DFT results

compound  symmetry  system  theory  remark  result  lab value
HfTiFe3As2  R3m  -  DD-PBE0  -  onset of the high-absorption region (α ≥ 10/μm) 1.281 eV; spectral reflectance at 589 nm 54.98 %; real part of the complex refractive index at 589 nm 4.851; imaginary refractive index (589 nm) 2.977; real part of the complex refractive index at 193 nm 2.090; imaginary refractive index (193 nm) 2.277  -
C6N6O3  P21  at 2 GPa  HISS  -  electron effective mass m* 1.93 mₑ  -
indium monofluoride  Fm-3m  -  GGA-PBEsol  -  electron effective mass m* 0.14 mₑ  -
Sc4Fe3Pd  Cmmm  -  r2SCAN meta-GGA  -  density of states within about 0.2 eV of the Fermi energy 0.869 states/eV per atom; spin polarisation in the vicinity of the Fermi level -36.21 %  -
Fe6CoSi7  P4/mmm  -  r2SCAN meta-GGA  doubtful: it includes the strain energy of another functional's geometry  formation enthalpy -0.28 eV atom⁻¹  -
Ti2WCr2Mo  C2/m  on the lattice of Zr2WCr2Mo  GGA-PBEsol  -  density of states within about 0.2 eV of the Fermi energy 0.600 states/eV per atom  -
In4Al2N5P  P3m1  -  r2SCAN+rVV10  -  theoretical band-gap energy 0.00 eV  -
C10H6Te2  P-1  at 0.5 GPa  r2SCAN+D3(BJ)-ATM  -  atomic volume 12.2 A^3/atom  C10H6Te2 (P-1) at ambient pressure: volume = 13.11 Å³/atom (298 K, diffraction)